Calculated properties

Ir4SiGe3 (space group Pm, no. 6) / DFT (LDA) / density of states within about 0.2 eV of the Fermi level: 0.534 states/eV per atom
TiWO5 (space group Amm2, no. 38), +1.5% biaxial (100) strain at constant perpendicular cell length / DFT-PBE / mean distance to the nearest neighbour: 1.907 Å / shortest distance from O to its first shell of neighbours: 1.836 Å / longest distance from O to its first shell of neighbours: 2.052 Å
InAuAlAs3 (space group Cm, no. 8) / PW91 (remark: doubtful: it includes the strain energy of another functional's geometry) / energy of formation: -0.10 eV/atom
β-TaNO / DFT (r2SCAN) / volume: 10.7 Å³/atom; vs expt.: volume = 10.76 Å³/atom (diffraction)
K3Cu3As2 (space group R-3m), -3% biaxial strain in the (0001) plane / DFT (r2SCAN) / mean electron mass: 0.31 m_e
NbP (space group P-6m2, no. 187), pressurized to 2.5 GPa / DFT-PBE / theoretical band gap: 0.00 eV; vs expt.: NbP (non-centrosymmetric tetragonal, I41md) at ambient pressure: band gap = 0 eV (metallic, no gap)
CsAgO (space group I4/mmm, no. 139), pressurized to 4 GPa / DFT-PBEsol / lattice constant a: 9.647 Å / lattice constant c: 5.909 Å / density: 6.203 g/cm³ / mean distance to the nearest neighbour: 2.283 Å / shortest distance from Cs to its first shell of neighbours: 2.813 Å / longest distance from Cs to its first shell of neighbours: 2.955 Å; vs expt.: CsAgO (I4/mmm) at ambient pressure: a = 10.243, c = 6.168 Å (diffraction); CsAgO (KAgO type, I-4) at ambient pressure: density = 5.1 g/cm³ (directly measured density)
Pb2GaSbO6 (space group P4/mmm, no. 123) / PET-MAD-S 1.6 (machine-learned potential) / bulk modulus: 167 GPa
InGa5N6 (space group Cm, no. 8), -1.5% biaxial (001) strain at constant perpendicular cell length / PBEsol+D3(BJ) / theoretical band gap: 1.38 eV
B2 RuAl (space group Pm-3m, no. 221), ε_biax = +1.5% in the (001) plane / DFT-PBEsol / volume: 13.4 Å³/atom; vs expt.: unstrained RuAl (Pm-3m): volume = 13.39 Å³/atom (diffraction)
LaZnTl (space group P63/mmc, no. 194) / PBEsol+U / density of states within about 0.2 eV of the Fermi level: 0.638 states/eV per atom
CoPd (space group P-6m2, no. 187), +0.75% axial strain in the [0001] direction / DFT (r2SCAN) / theoretical band gap: 0.00 eV; vs expt.: unstrained Pd0.5Co0.5 (alloy): band gap = 0 eV (metallic, no gap)
InGa2Al3P6 (space group Cm, no. 8) / PET-MAD-S 1.6 (machine-learned potential) / energy of formation: -0.59 eV/atom
AgO (space group P42/mmc) / PET-OMAD-S (machine-learned potential) / volume: 14.2 Å³/atom; vs expt.: AgO (C2/c): volume = 13.33 Å³/atom (diffraction)
MgCu2O3 (space group Cmc21) / DFT-PBE / density of states within about 0.4 eV of the Fermi level: 0.802 states/eV per atom / spin polarisation near the Fermi level: -46.59 % / largest spin moment on one atom: 0.577 μB; vs expt.: MgCu2O3 (Pmmn): ordered moment = 0.32 μB (for Cu)
TaNb2V3N6 (space group Pm, no. 6), -2% axial strain in the [010] direction / PET-OMat-S (machine-learned potential) / energy relative to the unstrained cell: 7.336 meV/atom / uniaxial stress, positive in tension: -12.00 GPa
InAlB2N4 (space group R3m, no. 160) / PET-MAD-S 1.6 (machine-learned potential) / lowest optical phonon at the zone centre (negative if imaginary): 96.62 cm⁻¹
Mn2NiAuAs2 (space group R3m) / PET-OMat-S (machine-learned potential) / lowest optical phonon at the zone centre (negative if imaginary): 46.48 cm⁻¹
PtCo3Ge4 (space group Pm, no. 6) / DFT-PBEsol (remark: doubtful) / density of states within about 0.2 eV of the Fermi level: 0.459 states/eV per atom
GeSi4C4Sn (space group P3m1, no. 156), ε_biax = -1% in the (10-10) plane / DFT (r2SCAN) / density of states within about 0.2 eV of the Fermi level: 0.083 states/eV per atom / energy relative to the unstrained cell: 3.231 meV/atom / mean in-plane stress, positive in tension: -3.814 GPa
rhombohedral KNbO3 (space group R3m, no. 160), +0.5% axial strain in the [11-20] direction / GW (G₀W₀@PBE) / theoretical smallest direct gap: 4.707 eV
NaLaZr2O6 (space group Pmma, no. 51), +3.6% biaxial (010) strain at constant perpendicular cell length / CHGNet 0.3.0 (machine-learned potential) / energy relative to the unstrained cell: 32.97 meV/atom / mean in-plane stress, positive in tension: 9.795 GPa
TiSi2O6 (space group C2, no. 5), ε_biax = +0.5% in the (100) plane / DFT-PBEsol / theoretical band gap: 4.26 eV
In2GaAlP4 (space group Cm, no. 8) / revTPSS / theoretical smallest direct gap: 1.293 eV